Calculated properties

Within r2SCAN, Ta3BeB3 (Cmcm) is found to have a mass per unit volume of 12.80 g/cm^3, a decomposition energy (negative if stable) of 66 meV/atom, an atomisation energy per atom of 7.36 eV per atom and a N(E_F) of 0.12 per eV per atom.
Within r2SCAN, Y3ZnN(100) (Pnma) is found to have a work function of 2.6 eV.
Within r2SCAN, Y2HfO5(023) (Cmcm) is found to have a γ_surf of 1.1 J/m^2.
YZr4N4(101) (C2/m) was studied in r2SCAN, where its work function equals 2.8 eV.
The (100) surface of MgBeSi2P4 (I-4) was studied in r2SCAN+rVV10, where its ionisation energy equals 5.0 eV.
Within HSE06, In4AsP3 (Amm2) is found to have a calculated minimum direct band gap of 1.11 eV.
Within G0W0 from r2SCAN, cesium aluminate (Fd-3m) is found to have a calculated E_g,dir − E_g (G0W0, no excitonic effects) of 0.01 eV.
GdCd3 (P6_3/mmc) was studied in r2SCAN, where its mass per unit volume equals 8.68 g/cm^3, its decomposition energy (negative if stable) equals -8 meV/atom, its atomisation energy per atom equals 2.11 eV per atom and its N(E_F) equals 0.45 per eV per atom.
MnB (Cmcm) was studied in r2SCAN, where its G-modulus equals 197 GPa and its modulus of elasticity equals 469 GPa.
Within r2SCAN+rVV10, Mn3N(20-21) (P6_322) is found to have a γ_surf of 1.9 J/m^2.
Within r2SCAN, Sc3TiO6(12-32) (R-3) is found to have a γ_surf of 1.5 J/m^2.
Within r2SCAN, the (100) surface of Rb2Mg3H8 (C2/m) is found to have a γ_surf of 0.3 J/m^2.
Within r2SCAN, Cu2Ga2Te3Se (C2) is found to have a bulk modulus of 58 GPa.
Pt2Te3 (R-3m) was studied in optB86b-vdW, where its volume equals 24 Å3/atom. Experimentally, Pt2Te3 (R-3m) has a volume of 23.54 Å³/atom (diffraction).
Within r2SCAN, ZrAuIn (F-43m) is found to have a mass per unit volume of 9.90 g/cm^3, a decomposition energy (negative if stable) of -74 meV/atom and an atomisation energy per atom of 4.44 eV per atom.
Within HSE06, BaBi6V4O20 (P-1) is found to have a calculated energy gap of 4.3 eV.
Within r2SCAN+U+rVV10, Ca2V3O8 (C2/m) is found to have a G-modulus of 58 GPa and a modulus of elasticity of 152 GPa.
Within HSE06, Sm2WN4 (Fddd) (remark: 4f levels left out) is found to have a calculated minimum direct band gap of 2.22 eV.
Within derived from diffusion Monte Carlo on cohesion (with LDA's fixed nodes) and from the RPA on formation and cohesion (on r2SCAN's orbitals), γ-eucryptite (LiAlSiO4) (Pc) is found to have a RPA underestimation of the cohesive energy of 0.28 eV per atom.
Within r2SCAN, Ti10Sn3Sb3 (P-62m) is found to have a G-modulus of 43 GPa and a modulus of elasticity of 114 GPa.
Within AFQMC on cohesion (against r2SCAN+rVV10), In2SnTe (I-42d) is found to have an auxiliary-field quantum Monte Carlo correction to the cohesive energy of -0.08 eV per atom.
Within r2SCAN+rVV10, the (110) surface of HgCd2Te2S (Cmc21) is found to have a γ_surf of 0.3 J/m^2.
Ba2CaP2 (Ibam) was studied in r2SCAN+rVV10, where its enthalpy of formation equals -1.3 eV per atom.
Within r2SCAN+rVV10, the (20-21) surface of PbTe (P63/mmc) is found to have a γ_surf of 0.4 J/m^2.
orthorhombic perovskite gadolinium orthogallate was studied in HSE06, where its HSE06 Young's modulus equals 237 GPa, its HSE06 shear modulus G equals 91 GPa, its Heyd–Scuseria–Ernzerhof (HSE06) bulk modulus B equals 195 GPa and its characteristic acoustic impedance equals 50.76 MRayl.
Within r2SCAN, MgBeTe2(103) (I-42d) is found to have a γ_surf of 0.5 J/m^2.
Mg2ZnAs2 (P3m1) was studied in AFQMC on cohesion (with the RPA's size correction), where its AFQMC cohesive energy equals 2.67 eV per atom and its correlation share of E_coh equals 48.9 %.
Within HSE06, CsCu2Cl3 (Cmcm) is found to have a calculated energy gap of 3.4 eV. Measurements on CsCu2Cl3 (Cmcm) find an optical gap of 4.33 eV (film, 90 K, optical absorption).
Within r2SCAN, the (11-2) surface of CaBO2(OH) (P2_1/c) is found to have a γ_surf of 0.6 J/m^2.
Within r2SCAN+DMFT at 300 K with a fixed double counting, paramagnetic, MnFeAs (P-62m) (double counting: fixed, bands: r2scan, kelvin: 300) is found to have a calculated paramagnetic-phase band gap from dynamical mean-field theory of 0.0 eV, a maximum single-axis long-lived local moment of the paramagnetic phase from DMFT of 3.41 μB and a largest equal-time local moment ⟨m_z²⟩^(1/2) from dynamical mean-field theory (DMFT) of 3.60 μB.
Within r2SCAN, Mn3Al (I4/mmm) is found to have a magnetization M of 0.5 μB/atom.
ilmenite NaSbO3 (R-3) was studied in r2SCAN, where its G-modulus equals 41.9 GPa and its modulus of elasticity equals 108 GPa.